First-principles data

cubic Cu$_{3}$La$_{3}$As$_{4}$ (space group I$\bar{4}$3d, cubic)
functional: r2SCAN meta-GGA
V/N: 21.0 Å³ per atom

BaMg2F6 (space group Fd-3m)
functional: r2SCAN meta-GGA
V/N: 13.8 Å³ per atom

orthorhombic CdRb$_{2}$O$_{2}$ (space group Ibam, orthorhombic)
functional: r2SCAN meta-GGA
V/N: 21.3 Å³ per atom

monoclinic Rb$_{3}$BP$_{2}$ (space group C2/c, monoclinic)
functional: HSEsol
V/N: 31.4 Å³ per atom
experimental value: volume 32.33 Å³/atom (diffraction)

orthorhombic NiMn$_{2}$Si$_{6}$ (space group Cmmm, orthorhombic), ISPIN = 1
functional: DFT (PBE)
V/N: 12.9 Å³ per atom

triclinic WK$_{2}$F$_{7}$ (space group P1, triclinic)
functional: r2SCAN+U
V/N: 17.6 Å³ per atom

triclinic Be$_{2}$LaH$_{7}$ (space group P1, triclinic)
functional: r2SCAN meta-GGA
V/N: 10.2 Å³ per atom

tetragonal ReNaRb$_{2}$O$_{5}$ (space group I4mm, tetragonal)
functional: r2SCAN meta-GGA
V/N: 17.5 Å³ per atom